As measured, FeNi (alloy, Fm-3m) has an ordered moment of 2.6 μB (for Fe, neutron diffuse scattering). According to LDA, FeNi (Pm-3m) has a D(E) averaged from about 0.4 eV below to about 0.4 eV above EF of 1.536 states/eV per atom, a spin polarization ratio near the Fermi energy of -77.40 % and a largest local magnetic moment (spin contribution) of 2.702 μB.

At the SevenNet-l3i5 (machine-learned potential) level, RuCuAl2 (P4/mmm) shows an atomic volume of 14 A^3/atom.

At the GW (G₀W₀@PBE) level, AlBN2 (P3m1) shows a theoretical band gap Eg of 5.6 eV.

At the PBEsol level, Zr substituting for Ta in Ta3Pb (Pm-3n) (1 in 24) shows an a of 5.321 Å, an average bond length at the dopant site (14 nearest neighbors) of 3.120 Å and a relative variation of the volume per atom of 0.685 %.